DFT-PBE run on In2Fe4NbTa (R-3m), +2.4% biaxial strain parallel to (0001), zero out-of-plane strain finished: elastic strain energy = 21.49 meV per atom, mean biaxial stress (tension positive) = 9.821 GPa
DFT-PBE run on LiSiNO (Pca21) finished: unit-cell parameter a = 5.235 Å, unit-cell edge length b = 6.411 Å, c = 4.789 Å, crystal density = 2.688 g/cc, mean nearest-neighbour distance = 1.728 Å, shortest bond length from N to its first coordination sphere = 1.763 Å; vs experiment: a = 5.199, b = 6.389, c = 4.74 Å (on the paper's own axes)
DFT-PBEsol run on wurtzite lithium fluoride, ε_biax = +2% in the (11-20) plane finished: unit-cell parameter a = 3.130 Å, c = 4.897 Å, crystal density = 2.116 g/cc, mean nearest-neighbour distance = 1.873 Å, shortest bond length from Li to its first coordination sphere = 1.873 Å, maximum distance from Li to its first-shell neighbors = 1.888 Å; vs experiment: unstrained LiF (NaCl type, Fm-3m): density = 2.64 g/cm³
GW (G0W0@PBE) run on TiSn2SiO8 (I-4m2) finished: computed lowest direct bandgap = 3.932 eV
DFT-PBE run on Sn3Ge8Si3 (Cm), +2.25% [001] uniaxial strain, lateral dimensions fixed finished: computed band gap = 0.00 eV
rVV10 run on SnGeTe2 (Pmn21), -2.25% biaxial strain in the (010) plane finished: computed band gap = 0.00 eV
DFT-PBEsol run on Mg6S4SeTe (P3m1) finished: average electron effective mass = 0.23 m₀
SevenNet-l3i5 (machine-learned potential) run on RuMnLaSi2 (I-4m2), +1.5% strain applied along the [100] axis finished: mean atomic volume = 17.7 Å³ per atom
PET-OMAD-S (machine-learned potential) run on Ti3Mo3Si5 (Cm) finished: lowest Γ-point phonon frequency excluding acoustic modes (imaginary reported as negative) = 66.70 cm^-1
SevenNet-l3i5 (machine-learned potential) run on lithium hexafluoroarsenate(V) (LiAsF6) (R-3) finished: formation energy = -2.42 eV per atom
DFT-PBEsol run on ScCu3S3 (R-3) finished: average electron effective mass = 0.83 m₀
DFT-PBE run on AlLaCaO4 (I4mm) finished: average electron effective mass = 0.68 m₀
DFT-PBE run on Ag3NbSe4 (P-43m) finished: single-crystal elastic constant C44 = 7.65 GPa
DFT-PBE run on RuZr3Hf3N7 (I4mm) finished: mean atomic volume = 11.7 Å³ per atom
DFT-PBE run on Ge4Sb2BrI (Cm) finished: formation energy = -0.03 eV per atom
DFT (LDA) run on Nb2LiCsS6 (R32) finished: formation energy = -1.01 eV per atom
PBE0 run on Ga5As4Sb (R3m) finished: computed band gap = 1.15 eV
DFT-PBEsol run on NaI (Fm-3m) (remark: doubtful: the reference from which the result counts may be unsound) finished: formation energy = -1.44 eV per atom; vs experiment: formation enthalpy = -287.7 kJ/mol (compiled standard enthalpy)
DFT-r2SCAN run on Al3Ni2 (P-3m1), in the unit cell of Pt2Al3 finished: mean nearest-neighbour distance = 2.542 Å, average distance from the Ni site to its 11 nearest neighbors = 2.664 Å
DFT-PBEsol run on AlIn4P5 (R3m) finished: average electron effective mass = 0.07 m₀
DFT-PBEsol run on Bi4S3Te3, sheet, strained +2.4% along both in-plane axes finished: mean nearest-neighbour distance = 2.862 Å, thickness excluding van der Waals radii = 7.583 Å, shortest bond length from S to its first coordination sphere = 2.714 Å, maximum distance from S to its first-shell neighbors = 3.201 Å
DFT-r2SCAN run on Ni3Co (Cmmm), ε_biax = +1% in the (001) plane finished: net magnetization = 1.01 μB per atom; vs experiment: unstrained Ni3Co (alloy, Fm-3m): saturation moment per atom = 0.9625 μB (magnetic induction)
DFT-r2SCAN run on In5Cu6Ag (P3m1), under 4 GPa pressure finished: mean atomic volume = 16.9 Å³ per atom
DFT-PBE run on CsRbSn2Br6 (P4/mmm), +3% biaxial strain in the (100) plane finished: mean biaxial stress (tension positive) = 1.204 GPa
PBE+U run on V4Mn2O13 (Fmmm) finished: formation energy = -2.13 eV per atom
rigid-ion Morse (force field) run on ZnMgGe2O6 (R3) finished: mean atomic volume = 9.8 Å³ per atom
PW91 run on gallium monophosphide (GaP), ε_biax = -2% in the (110) plane finished: average electron effective mass = 0.38 m₀; vs experiment: unstrained GaP (zincblende, F-43m): electron mass = 0.35 m_e
revPBE run on Ni6CoMn (Pmm2) finished: computed band gap = 0.00 eV
PET-OMat-S (machine-learned potential) run on calcium dicarbide (CaC2) (I4/mmm) finished: mean atomic volume = 16.1 Å³ per atom; vs experiment: CaC2 (P-1): volume = 16.32 Å³/atom (diffraction)
DFT-PBEsol run on Hf2WSiO8 (P3m1), under 8 GPa pressure finished: density of states within about 0.4 eV of the Fermi energy = 0.348 states/eV per atom
HSEsol run on GaIn2Sb3S9, sheet finished: computed band gap = 1.53 eV
DFT-PBEsol run on Ge3SiO8 (P2/m), +2.4% biaxial strain in the (010) plane finished: hole effective mass (harmonic mean over directions) = 1.357 m₀, elastic strain energy = 11.87 meV per atom, mean biaxial stress (tension positive) = 8.513 GPa